According to r2SCAN+rVV10, Au3NbSe4 (P-43m) has a density ρ of 7.69 g cm⁻³, an energy above the lowest-energy combination of other phases of 106 meV per atom and a crystal binding energy relative to isolated atoms of 3.95 eV per atom.
At the r²SCAN level, RbAgBi2O4 (P-3m1) shows a r2SCAN electronic dielectric constant of 5.48.
At the r2SCANh level, L12 LuGa3 shows a magnetization M of 0.00 μB/atom.
At the isotropic Eliashberg theory in PBEsol level, Ti2TlC MAX phase shows an isotropic Eliashberg T_c of 0.0 K.
According to r²SCAN, CaCrN2 (I-42d) has an average volume per atom of 13.1 A^3/atom.
At the r2SCAN+rVV10 level, RbTaCl6 (C2/c) shows a pressure coefficient of the mean refractive index of 58.38 10⁻³ per GPa, a max. stress optical coefficient (SOC) of 29.1 per TPa, a maximum acousto-optic figure of merit M_2 for longitudinal waves of 83.35 10⁻¹⁵ s³/kg and a maximum Brillouin figure of merit n⁷p²/(ρv) of 704.4 10⁻⁹ m² s/kg.
According to r2SCAN+rVV10, averaged at 300 K, HgZn2Se2Br2 (P-4m2) has a mean hole effective mass m_h* of 0.92 m₀.
According to r²SCAN, KMgAs (P4/nmm) has a magnetization M of 0.00 μB/atom.
According to r2SCAN+rVV10, stibnite Sb2S3 (Pnma) (remark: without LO-TO splitting) has an ω_max(Γ) of 343 cm⁻¹.
At the r2SCAN+rVV10 level, gamma-CuI shows an average volume per atom of 26.7 A^3/atom. As measured, it has a volume of 29.08 Å³/atom (diffraction).
According to r²SCAN, LiCrSe2 (R-3m) has a highest magnetic moment on any atom of 2.96 μ_B, a spontaneous magnetization of 0.00 T and an E(lowest non-FM order) − E(FM) of -1 meV per magnetic atom.
According to r2SCAN, for the best-conducting or the mean polarisation, K2MgPd2 (P4/nmm) has an energy of the first plasmon for the polarisation of highest conductivity or averaged over polarisations of 5.56 eV.